First-principles data

baddeleyite-type TaNO was studied in optB86b-vdW, where its average volume per atom equals 11 Å³/atom. In experiments on TaNO (P21/c), the volume is 10.66 Å³/atom (diffraction).
ordered In0.75Al0.25As (space group P3m1) was studied in LDA, where its average volume per atom equals 26 Å³/atom.